Calculated properties

[DFT-PBEsol] Mg2Si2PSbAs2 (C2), +1.5% biaxial strain in the (001) plane (remark: without LO-TO splitting): highest optical phonon frequency at Γ = 438 cm⁻¹
[DFT-r2SCAN] Sn2AsS (R-3m), -2.4% uniaxial strain along [11-20] (remark: without LO-TO splitting): highest optical phonon frequency at Γ = 164 cm⁻¹
[DFT-HSE06] Bi2O2Te (I4/mmm), +1.6% biaxial strain in the (110) plane, other dimensions held (remark: without LO-TO splitting): highest optical phonon frequency at Γ = 394 cm⁻¹
[DFT-PBEsol] Ti3Sn (Pm-3m), -0.8% biaxial strain in the (001) plane (remark: without LO-TO splitting): highest optical phonon frequency at Γ = 253 cm⁻¹
[DFT-PBEsol] Ta-Pt-Al compound TaPt6Al (P4/mmm) (remark: without LO-TO splitting): highest optical phonon frequency at Γ = 242 cm⁻¹
[DFT-PBEsol] Mo-Ni compound MoNi (P4/mmm) (remark: without LO-TO splitting): highest optical phonon frequency at Γ = 245 cm⁻¹
[DFT-PBEsol] vacancy-ordered double perovskite Cs2PtCl6, at 2 GPa (remark: without LO-TO splitting): highest optical phonon frequency at Γ = 340 cm⁻¹ [observed: Cs2PtCl6 (Fm-3m) at ambient pressure: highest zone-centre phonon 338.9 cm⁻¹ (low-temperature Raman)]
[optB88-vdW] WC (Fm-3m) (remark: without LO-TO splitting): highest optical phonon frequency at Γ = 387 cm⁻¹
[MACE-MPA-0 (machine-learned potential)] Fe-Pd-Cu compound FePdCu2 (P4mm), -1% uniaxial strain along [100] (remark: without LO-TO splitting): highest optical phonon frequency at Γ = 229 cm⁻¹
[HSEsol] Cr-Mn-Al compound Cr2Mn3Al (P4/mmm), +3% biaxial strain in the (001) plane (remark: without LO-TO splitting): highest optical phonon frequency at Γ = 439 cm⁻¹
[HSE06+D3(BJ)] HfSnSe2Te2 (C2/m) (remark: without LO-TO splitting): highest optical phonon frequency at Γ = 211 cm⁻¹
[PET-OMAD-S (machine-learned potential)] GeSi6C7 (R3m) (remark: without LO-TO splitting): highest optical phonon frequency at Γ = 891 cm⁻¹
[DFT-r2SCAN] silver copper carbide AgCuC2 (C2/m) (remark: without LO-TO splitting): highest optical phonon frequency at Γ = 514 cm⁻¹
[r²SCAN+D4] sodium lithium silver iodide NaLi2AgI4 (I-42m) (remark: without LO-TO splitting): highest optical phonon frequency at Γ = 287 cm⁻¹
[vdW-DF3-opt1] LaInF6 (Fm-3m), -1% biaxial strain in the (001) plane (remark: without LO-TO splitting): highest optical phonon frequency at Γ = 603 cm⁻¹
[EAM (force field)] Au-Ni compound AuNi7 (Fm-3m) (remark: without LO-TO splitting): highest optical phonon frequency at Γ = 290 cm⁻¹
[DFT-PBEsol] Cs2SrPbCl6 (Fm-3m) (remark: without LO-TO splitting): highest optical phonon frequency at Γ = 268 cm⁻¹
[SevenNet-0 (machine-learned potential)] niobium carbide Nb2C (P-3m1), +2.4% biaxial strain in the (10-10) plane, other dimensions held (remark: without LO-TO splitting): highest optical phonon frequency at Γ = 510 cm⁻¹
[MACE-MPA-0 (machine-learned potential)] Hf-Pd-Ag compound Hf2PdAg (P4/mmm) (remark: without LO-TO splitting): highest optical phonon frequency at Γ = 116 cm⁻¹
[DFT-HSE06] Fe-Rh-In compound FeRh2In (P4/mmm), at 12 GPa (remark: without LO-TO splitting): highest optical phonon frequency at Γ = 283 cm⁻¹
[DFT-PBEsol] Al3P2As (C222), at 4.5 GPa (remark: without LO-TO splitting): highest optical phonon frequency at Γ = 459 cm⁻¹
[r²SCAN+D3(BJ)-ATM] Sr2AlNbO6 (Fm-3m), +1.6% uniaxial strain along [110], other dimensions held (remark: without LO-TO splitting): highest optical phonon frequency at Γ = 838 cm⁻¹
[DFT-r2SCAN] Pt-Cu-Al compound Pt2CuAl (I4/mmm) (remark: without LO-TO splitting): highest optical phonon frequency at Γ = 282 cm⁻¹
[DFT-r2SCAN] indium gallium arsenide InGa4As5 (R3m) (remark: without LO-TO splitting): highest optical phonon frequency at Γ = 275 cm⁻¹